Calculations on NaRa2O6Cl in Fm-3m with DFT-HSE06 yield a lowest optical phonon at the zone centre (negative if imaginary) of 96.46 cm⁻¹.
With OFR2, we obtain for ordered Sn0.5Ge0.2Si0.3 in Imm2 (-2.4% equibiaxial strain in (100)) a density of states within about 0.2 eV of the Fermi level of 0.107 states/eV per atom.
With TASK, we obtain for ZnBeSi2As4 in I-4 a hole mass (harmonic mean over directions) of 0.236 m_e.
With PET-MAD-S 1.6 (machine-learned potential), we obtain for ordered Si2.5Ge0.5P4 in Cc a formation energy of 0.00 eV per atom.
Calculations on ordered BeBr1.5I0.5 in Cm with PET-MAD-S 1.6+D3(BJ) (machine-learned potential) (remark: without LO-TO splitting) yield a highest zone-center phonon of 567 cm⁻¹.
Calculations on ZnGePSb in Cc with DFT-PBEsol yield a formation energy of -0.07 eV per atom.
Calculations on NbRhCu4 in F-43m (at 3 GPa) with PET-MAD-S 1.6 (machine-learned potential) yield a lowest optical phonon at the zone centre (negative if imaginary) of 113.7 cm⁻¹.
With r2SCAN+rVV10, we obtain for Pb2Hg2Zn3Te7 in R3m a formation energy of -0.29 eV per atom.
Calculations on Cu2AlGaSe2Te2 in C2 with DFT (LDA) yield a transverse speed of sound in a polycrystal of 2.311 km/s and an elastic Debye temperature of 268.0 K.
When unstrained BaFeO3 (cubic perovskite, Pm-3m) is measured, the saturation moment per atom is 0.7 μB (powder, in a saturating field, magnetisation). Calculations on cubic perovskite BaFeO3 (+1.2% equibiaxial strain in (111)) with DFT (LDA) yield a magnetic moment of 0.69 μB per atom.
With AM05, we obtain for Mg2Zn3S4Se in I-4m2 a formation energy of -0.94 eV per atom.
Calculations on Ni3Si in Pm-3m (under uniaxial strain of -1% in the [110] direction) with PET-OMAD-S (machine-learned potential) (remark: without LO-TO splitting) yield a highest zone-center phonon of 344 cm⁻¹.